AgCrF3 in C2/c by r2SCAN+U → density ρ 5.33 g/cm^3, formation energy with respect to competing phases 355 meV atom⁻¹
Fe2SiO4F2 in C2 by PBE → volume 17.9 Å³/atom
inverse spinel cadmium orthostannate in Imma by r2SCAN → volume 14.0 Å³/atom [experimental value: Cd2SnO4 (Pbam): volume = 12.51 Å³/atom (diffraction)]
Sr2(SO4)F2 in C2 by r2SCAN → magnetization M 0.00 μ_B/atom
Ca4Mg4Co3H19 in R3m by r2SCAN → volume 9.7 Å³/atom
lithium nitridoborate in C2/m by r2SCANh → magnetization M 0.00 μ_B/atom
GdPt7 in Fm-3m by PBE → volume 16.7 Å³/atom
Ca13Ni2Sn2 in Immm by r2SCAN → density ρ 2.61 g/cm^3, formation energy with respect to competing phases 77 meV atom⁻¹, E_coh per atom 2.74 eV/atom, electronic density of states at the Fermi level N(E_F) 0.56 per eV per atom
TlBeF3 in Pnma by HSE06 → computed energy gap 5.54 eV
RaBaPo2 in R-3m by HSE06 → computed direct gap E_g^dir 2.36 eV
nickel tantalate in P42/mnm by r2SCAN → maximum local magnetic moment 1.66 μ_B [experimental value: ordered moment = 1.93 μB (tri-rutile, for Ni, 2 K, neutron powder diffraction)]
NaUN2 in R-3m by PBE → maximum local magnetic moment 0.85 μ_B, spontaneous magnetization 0.19 T, absolute DOS spin polarization at E_F 100 %, energy advantage of parallel spin alignment over the best alternative arrangement 0.0 meV per magnetic atom
(N2O4)(Cl2) in P21/c by r2SCAN+D4 → magnetization M 0.00 μ_B/atom
TiV2Sb in P42/mmc by PBE → volume 15.9 Å³/atom
MgNi3B2 in P6222 by anisotropic Eliashberg theory in PBEsol → superconducting critical temperature T_c (anisotropic Migdal–Eliashberg) 0.0 K
insoluble anhydrite (calcium sulphate) by r2SCAN → volume 12.7 Å³/atom [experimental value: volume = 12.76 Å³/atom (diffraction)]